As8Ga9N in P31m | HSE03 | calculated smallest direct gap 0.231 eV
calcium palladium nickel phosphide CaPdNiP2 in I-4m2, +3.6% uniaxial strain along [001] | PBEsol+DMFT | largest lasting moment of a d shell in the paramagnet 0.114 μB | largest instantaneous moment of a d shell 0.978 μB | mass enhancement of the quasiparticles 1.274
intermetallic Ru2CuNi in P4mm | GGA-PBEsol | bulk modulus 249 GPa
hafnium zirconium nitride Hf3ZrN in Pm-3m | PET-OMAD-S (machine-learned potential) | volume 17.9 Å³ per atom
HgBe4STe4 in R3m | r²SCAN | volume 23.2 Å³ per atom
AuCuLiPSe4 in I-4 | HSE (remark: without LO-TO splitting) | top optical phonon 414 cm⁻¹
intermetallic Mo6RuCo in Pm-3 | HISS | net moment 0.56 μB per atom
intermetallic Sc2Ni2Sn in Immm | optB88-vdW (remark: doubtful: it includes the strain energy of another functional's geometry) | energy of formation -0.61 eV per atom
BrCl3CsOV in P1, +2% biaxial strain in the (100) plane | GGA-PBEsol | volume 28.6 Å³ per atom
MoNi4 in I4/m | r²SCAN | lattice constant a 5.671 Å | lattice constant c 3.521 Å | density 9.699 g/cm³ | mean distance to the nearest neighbour 2.507 Å [lab value: a = 5.72, c = 3.56 Å (D1a)]
silver tantalum niobium sulfide Ag6TaNbS8 in P-4m2 | r²SCAN | mean electronic relative permittivity 4.535 | long-wavelength refractive index (mean over directions) 2.130
intermetallic Hf2ZnNi3Al2 in P-4m2 | r²SCAN | density 9.505 g/cm³ | mean distance to the nearest neighbour 2.628 Å | lattice constant a 4.315 Å | lattice constant c 6.122 Å | mean distance from the Zn site to its 8 nearest neighbours 2.672 Å
As4NbO4Ta3 in P1 | GGA-PBEsol (remark: without LO-TO splitting) | top optical phonon 646 cm⁻¹
wurtz-stannite Ag2CdS4Si | optB86b-vdW | calculated smallest direct gap 1.024 eV [lab value: band gap = 2.56 eV (powder, diffuse reflectance)]
intermetallic ZrAuCuAl in F-43m, on the lattice of ZrNiCuAl | MACE-MPA-0 (machine-learned potential) (remark: without LO-TO splitting) | top optical phonon 301 cm⁻¹
intermetallic Ir3Pt in P4/mmm | r²SCAN | density 22.13 g/cm³ | mean distance to the nearest neighbour 2.700 Å | lattice constant a 2.730 Å | lattice constant c 7.771 Å | mean distance from the Pt site to its 12 nearest neighbours 2.769 Å